Calculated properties

CaAg₂GeS₄ (I4̄2m), [001] axis strained uniaxially by -1.5% / r2SCAN meta-GGA / energy difference ΔE with respect to the unstrained lattice: 0.921 meV atom⁻¹ / uniaxial stress (tension positive): -0.844 GPa
C6H12Se2 (P-1), at 2 GPa / HSE06+D3 / theoretical band gap Eg: 2.59 eV
CdHg₃Zn₃S₇ (R3m) / r2SCAN meta-GGA / absorption edge at α = 10 μm⁻¹: 2.538 eV / optical reflectance for 589 nm light: 22.01 % / n(589 nm): 2.723 / k (589 nm): 0.325 / n(193 nm): 2.358 / k (193 nm): 1.928
W₂Mo₂Se₃Te₅ (P3m1), ε_biax = -1.5% in the (0001) plane / rev-vdW-DF2 / energy difference ΔE with respect to the unstrained lattice: 6.077 meV atom⁻¹ / direction-averaged in-plane stress σip (positive for tension): -2.769 GPa
BaScGa₂O₆ (R3̄) / OFR2 / DOS within ~0.2 eV of EF: 1.302 states/eV per atom
NaRuO₃ (R3̄c) / r2SCAN meta-GGA (remark: not the ground state) / DOS within ~0.4 eV of EF: 0.420 states/eV per atom / spin polarisation near the Fermi level: 39.74 %
Ca₂Pd₃AgGa₄ (P4̄m2), ε_biax = -1% in the (001) plane / PET-OMAD-S (machine-learned potential) / energy difference ΔE with respect to the unstrained lattice: 0.459 meV atom⁻¹ / direction-averaged in-plane stress σip (positive for tension): -0.401 GPa
PtAu₂InBi (P3m1) / r2SCAN meta-GGA / theoretical band gap Eg: 0.00 eV
HfTiVSe₆ (Cm), [010] axis strained uniaxially by -1.5% / r2SCAN+D3(BJ) / DOS within ~0.2 eV of EF: 0.396 states/eV per atom / spin polarisation near the Fermi level: 64.22 % / maximum site-projected spin moment: 1.468 μB / energy difference ΔE with respect to the unstrained lattice: 1.725 meV atom⁻¹ / uniaxial stress (tension positive): -1.525 GPa
PdCuSbSeS (Cmc2₁) / r2SCAN meta-GGA / DOS within ~0.2 eV of EF: 0.394 states/eV per atom
TiB₂ (P6/mmm), in the CrB₂ lattice / PET-OMat-S (machine-learned potential) / bulk modulus B0: 394 GPa [observed: unstrained TiB2 (P6/mmm): bulk modulus 247.5 GPa]
Cd₂Zn₂S₃Te (R3m) / GGA-PBEsol / volume: 23.9 Å3/atom
La₅Ag₄Si (P4/mmm) / AM05 (remark: doubtful: it includes the strain energy of another functional's geometry) / enthalpy of formation: -0.22 eV/atom
stannite-type Cu₂ZnSnS₄, [110] axis strained uniaxially by +1.5% / HSE03 / theoretical band gap Eg: 1.05 eV
InAl4N5 (Imm2) / N12 / volume: 11.0 Å3/atom
Ba₂IrO₄ (I4/mmm), biaxially strained by +1.6% in the (100) plane, cell otherwise fixed / rVV10 / DOS within ~0.2 eV of EF: 0.556 states/eV per atom
C₅H₄Cl₂OS₂ (C2/c), in the C₅H₄Br₂OS₂ lattice / rVV10 / theoretical band gap Eg: 2.86 eV
NbPt2Se5Te (P3m1) / r2SCAN+rVV10 / lowest Γ-point phonon frequency excluding acoustic modes (imaginary reported as negative): 21.09 cm⁻¹
WRh₂ (I4/mmm) / MACE-MPA-0 (machine-learned potential) / enthalpy of formation: -0.17 eV/atom
AgPd₂Zn (Fm3̄m) / MACE-MPA-0 (machine-learned potential) / volume: 15.7 Å3/atom
TaMoAsP (Imm2), [100] axis strained uniaxially by +1.5% / PBEsol+DMFT / maximum dynamically screened moment of a d shell in the paramagnetic state: 0.071 μB / maximum equal-time d-shell moment: 1.740 μB / quasiparticle mass enhancement 1/Z: 1.052
Ag₂ReF₆ (P3̄m1) / GGA-PBEsol / lowest Γ-point phonon frequency excluding acoustic modes (imaginary reported as negative): -100.8 cm⁻¹
CdP2 (Pna21), -1% biaxial strain in the (100) plane / GGA-PBEsol / directional harmonic mean hole mass ⟨1/mh*⟩⁻¹: 0.513 mₑ / energy difference ΔE with respect to the unstrained lattice: 1.368 meV atom⁻¹ / direction-averaged in-plane stress σip (positive for tension): -0.949 GPa
CoPt₂Ni₃Si₆ (P4mm), [110] axis strained uniaxially by -0.5% / r2SCAN meta-GGA / DOS within ~0.4 eV of EF: 0.251 states/eV per atom / energy difference ΔE with respect to the unstrained lattice: 0.302 meV atom⁻¹ / uniaxial stress (tension positive): -1.447 GPa